HSE06 hybrid DFT run on magnesium cadmium zinc selenide MgCd2Zn2Se5 [#119] finished: volume = 26.1 Å3/atom
r2SCAN meta-GGA run on Ba-Al-Zn-Ga compound BaAlZn2Ga2 [#164], constrained to the BaMgZn2Ga2 lattice finished: avg. NN distance rNN = 2.759 Å, average nearest-neighbor distance at the 12-coordinate Al site = 2.928 Å
BLYP run on chalcopyrite N2SnZn finished: calculated minimum direct energy gap = 0.229 eV
MACE-MPA-0 (machine-learned potential) run on Ti-Ru-Ga compound Ti3Ru2Ga [#123] finished: lowest optical phonon frequency at Γ (imaginary shown as negative) = 94.17 cm⁻¹
SevenNet-l3i5 (machine-learned potential) run on La-Ni-Bi compound LaNiBi2 [#129] finished: lowest optical phonon frequency at Γ (imaginary shown as negative) = -43.40 cm⁻¹
HSE06 hybrid DFT run on Ba2ScSbO6 [Fm-3m] finished: mass per unit volume = 6.473 g/cc, avg. NN distance rNN = 2.184 Å, lattice constant a = 8.200 Å, mean bond length at the Ba site for 5-fold coordination = 2.900 Å [lab value: a = 8.2 Å (powder X-ray diffraction); Ba2ScSbO6 (tetragonal): density 6.54 g/cm³]
optB88-vdW run on GeS2Se2Sn5Te2 [#8] finished: calculated Eg = 0.27 eV
MS2 run on Y-Pt-Al-Sn compound Y3PtAl3Sn2 [#189] finished: volume = 21.7 Å3/atom
r2SCAN meta-GGA run on AlAsIn3N3 [#8], constrained to the Ga3AlN3As lattice (remark: doubtful: the result may have an error that comes from the set-up or the analysis) finished: avg. 1NN shell distance (In site) = 2.125 Å
DD-r²SCANH+SOC run on Ag2S4SiZn [#7], (010) biaxial strain, ε = +3% finished: calculated minimum direct energy gap = 3.369 eV [lab value: unstrained Ag2S4SiZn (Pc): optical gap 3.28 eV (at an unstated temperature, by diffuse reflectance spectroscopy)]
r2SCAN meta-GGA run on Rb-Li-Bi compound Rb2LiBi [#63] finished: calculated minimum direct energy gap = 0.934 eV
HSE06 hybrid DFT run on Sr2CuSn3 [Cm] finished: volume = 27.8 Å3/atom
PET-OMat-S (machine-learned potential) run on Ta-Nb-Rh-In compound TaNbRh2In [#63] finished: formation energy from the elements = -0.39 eV atom⁻¹
AM05 run on Pd-Ag-Au-Sn compound Pd6AgAu3Sn2 [#8] finished: mean density of states in a window of roughly ±0.4 eV centred on EF = 0.323 states/eV per atom
DFT (PBEsol) run on C2Hf3N [#164], shear strain of +5.4% between the [0001] and [1-100] directions finished: mean density of states in a window of roughly ±0.2 eV centred on EF = 0.162 states/eV per atom, E_strain = 23.40 meV per atom, shear stress σs = 11.74 GPa
r2SCAN meta-GGA run on ordered Mg0.75Cd0.25O [#156] finished: mass per unit volume = 4.015 g/cc, avg. NN distance rNN = 1.988 Å, lattice constant a = 3.304 Å, c-axis length = 10.91 Å, average nearest-neighbor distance at the 4-coordinate Cd site = 2.171 Å
r2SCAN meta-GGA run on HgS6SeZn6 [#160] finished: volume = 20.8 Å3/atom
rVV10 run on GeIn2PbTe2 [#8] finished: maximum zone-centre phonon frequency ω_max of the modelled cell = 204.3 cm⁻¹, energy relative to the composition-weighted average of InGeTe and InPbTe in their R-3m forms = 0.696 meV per atom
r2SCAN meta-GGA run on Ca2O3S3ScW [#1] finished: formation energy from the elements = -2.27 eV atom⁻¹
r²SCAN+rVV10 run on Br3OW [#12], +1% [100] uniaxial strain finished: mean density of states in a window of roughly ±0.2 eV centred on EF = 0.887 states/eV per atom
rVV10 run on NbS2Se4Sn2 [#156] finished: volume = 24.6 Å3/atom
DFT (PBEsol) run on La2Pt2SbAs [C2/m] finished: mean density of states in a window of roughly ±0.4 eV centred on EF = 0.396 states/eV per atom, modulus of rigidity (Hill average) = 39.32 GPa, aggregate Young's modulus Y (VRH) = 104.6 GPa, maximum zone-centre phonon frequency ω_max of the modelled cell = 218.2 cm⁻¹, Poisson's ratio (Hill) = 0.330, isotropic aggregate VP = 3.878 km s⁻¹
HSE06 hybrid DFT run on Mn2Ge [P63/mmc], +1% biaxial strain in the (0001) plane, other dimensions held finished: net magnetic moment μ = 2.80 μ_B/atom
DFT (PBEsol) run on Ge3Hg4Se4Si [#8] finished: mass per unit volume = 7.904 g/cc, avg. NN distance rNN = 2.654 Å, lattice constant a = 10.98 Å, lattice parameter b = 7.456 Å, c-axis length = 7.004 Å, conventional unit cell angle β = 90.14 °